- Ni2SBr2 in P63/mmc: r2SCAN+rVV10 computed bandgap energy 1.58 eV
- Na2LiBe2F7 in P-421m: r²SCAN average volume per atom 11.3 Å³ per atom [lab value: volume 11.63 Å³/atom (diffraction)]
- monoclinic Sr2Os3B5 in C2, no. 5: GGA-PBE heat of formation -0.31 eV/atom
- triclinic KLiP2S6 in P1, no. 1: DD-r2SCANH computed bandgap energy 4.31 eV
- hexagonal Sc3NiGa3Ge2 in P-62m, no. 189: r²SCAN average volume per atom 16.8 Å³ per atom
- cubic YNi4Hg in F-43m, no. 216: r²SCAN heat of formation -0.30 eV/atom
- Zr2MnIrSi2 in Pmn21: r²SCAN modulus of rigidity 98.1 GPa, modulus of elasticity 247 GPa
- hexagonal ThCo3Ni2 in P6/mmm, no. 191: r²SCAN largest site-resolved magnetic moment 1.69 μB, saturation magnetisation μ_0M_s 0.00 T, magnitude of the spin polarisation P at the Fermi energy 0.0 %, energy change from FM to the most stable non-FM ordering -22 meV per magnetic atom
- SrMgH4 in Cmc21: HSE computed lowest direct bandgap 4.26 eV
- ScPt2Ge in Pnma: r²SCAN heat of formation -1.01 eV/atom
- orthorhombic Ba2Mg3CdSb4 in C222, no. 21: HSE computed lowest direct bandgap 0.95 eV
- tetragonal Pa(BH4)4 in I-42m, no. 121, species: H2, start: crystal: r2SCAN+rVV10 mass of H2 liberated in step 1 per unit mass of starting material 5.55 %
- monoclinic K2Ba4S5 in P2/m, no. 10: HSE06 under pressure (with r2SCAN+rVV10's cells and pressures) dE_g/d(ln V) (HSE06) 0.49 eV, HSE06 minimum direct gap deformation potential dE_g^dir/d ln V 0.49 eV
- LuPt2In in Imm2: r²SCAN magnetization M 0.00 Bohr magnetons per atom
- orthorhombic Mg3SbAs in Pnma, no. 62: r2SCAN+rVV10 magnetization M 0.00 Bohr magnetons per atom
- orthorhombic CoPt2IrO6 in Imma, no. 74: r2SCAN+U largest site-resolved magnetic moment 2.63 μB, saturation magnetisation μ_0M_s 0.25 T, magnitude of the spin polarisation P at the Fermi energy 70 %, energy change from FM to the most stable non-FM ordering 53.3 meV per magnetic atom
- Co3PtN in P3m1: r²SCAN volumetric mass density 11.80 g cm⁻³, signed distance to the hull of all other phases (positive above) 237 meV/atom, atomisation energy per atom 4.79 eV/atom, D(E_F) 0.86 per eV per atom
- monoclinic Cu2WO4 in P2/c, no. 13: r2SCAN+rVV10 average volume per atom 12.1 Å³ per atom [lab value: Cu2WO4 (P1): volume 12.58 Å³/atom (diffraction)]
- trigonal LiAlH4 in P3121, no. 152: r²SCAN average volume per atom 13.0 Å³ per atom [lab value: LiAlH4 (P21/c): volume 11.47 Å³/atom (diffraction)]
- SrBe2P2 in P-3m1: r²SCAN heat of formation -0.80 eV/atom
- rhombohedral Fr2Ac3SbPo4 in R-3m, no. 166: r2SCAN+rVV10 heat of formation -1.49 eV/atom
- orthorhombic Cs2FeO(AsO4) in Ama2, no. 40: r2SCAN+U volumetric mass density 4.23 g cm⁻³, signed distance to the hull of all other phases (positive above) 9 meV/atom
- tetragonal Ta6CoGe2 in I422, no. 97: GGA-PBE average volume per atom 16.6 Å³ per atom
- rhombohedral Li4Ba5Cd2S9 in R-3m, no. 166: r2SCAN+rVV10 magnetization M 0.00 Bohr magnetons per atom
- hexagonal MnNiGe in P-62m, no. 189: GGA-PBE magnetization M 1.06 Bohr magnetons per atom
- TlHgF3 in Cmcm: HSE computed bandgap energy 2.82 eV
- orthorhombic C2N2Se3 in Pnma, no. 62: r2SCAN+D4 magnetization M 0.00 Bohr magnetons per atom
- NaLaTi2O6 in Pmma: GGA-PBE computed bandgap energy 1.85 eV
- monoclinic Tb2O3, gap: HSE06, wavelength: 589, thickness: 500: PBE with independent particles and HSE06's gap ion-clamped dielectric constant within the independent-particle approximation (IPA) 4.06 [lab value: Tb2O3 (cubic C-type, Ia-3): electronic permittivity 4.5]
- tetragonal FeAsO4 in I41md, no. 109: a study of an altermagnet's splitting in HSE06 (with r2SCAN+rVV10's k-mesh correction) (remark: from a coarse k-mesh) HSE06-calculated average altermagnetic (AM) splitting of opposite-spin bands 0.204 eV
- tetragonal ThCoIrSi2 in P4/nmm, no. 129: r²SCAN average volume per atom 16.6 Å³ per atom
- tetragonal ThRh2Si2 in I4/mmm, no. 139: r²SCAN bulk modulus B 177 GPa